Q: What does r²SCAN+SOC give for Cu2In [Cmcm]?
A: The volume is 15 Å³/atom.

Q: What does DFT (PBEsol) give for Sr4IrAu [P4/mmm]?
A: The volume is 33 Å³/atom.

Q: What does PET-MAD-S 1.6 (machine-learned potential) give for SnPtSe4 [Imma]?
A: The volume is 26 Å³/atom.

Q: What does r2SCAN meta-GGA give for AgTaCl6 [R-3] (at 0.5 GPa)?
A: The volume is 25 Å³/atom.

Task: estimate the r2SCAN meta-GGA result for BaSr2SnC [P4/mmm].
Answer: volume 32 Å³/atom

Q: What does GFN1-xTB (tight binding) give for Ga6P3As2Sb [P3m1]?
A: The volume is 24 Å³/atom.

Task: estimate the MACE-MPA-0+D3(BJ) (machine-learned potential) result for SnZr2S3Se3 [P3m1].
Answer: volume 23 Å³/atom

Task: estimate the PET-OMAD-S (machine-learned potential) result for InGa4N2As3 [R3m] (at 1.5 GPa).
Answer: volume 18 Å³/atom

When CsAu (Pm-3m) is measured, the volume is 38.71 Å³/atom (diffraction).
Q: What does PET-OMAD-S (machine-learned potential) give for CsAu [Cmcm]?
A: The volume is 38 Å³/atom.

Q: What does DFT (PBEsol) give for LaNbS4 [I4_1/a]?
A: The volume is 24 Å³/atom.

Task: estimate the r2SCAN meta-GGA result for Nb2CuGe [P4/mmm].
Answer: volume 16 Å³/atom

Task: estimate the DFT (PBEsol) result for BeZn3Se2Te2 [Pmm2].
Answer: volume 24 Å³/atom

Q: What does N12 give for InAlPAs [P3m1] (-4.5% uniaxial strain along [1-100])?
A: The volume is 23 Å³/atom.

Task: estimate the DFT-LDA result for Sc2Co3Ga [R-3m].
Answer: volume 13 Å³/atom

Q: What does HSE06 hybrid DFT give for NbWSiC3 [P3m1] (-0.8% biaxial strain in the (10-10) plane)?
A: The volume is 12 Å³/atom.

Measurements on CaSnO3 (R-3) find a volume of 13.29 Å³/atom (diffraction).
Task: estimate the TM result for CaSnO3 [R-3].
Answer: volume 14 Å³/atom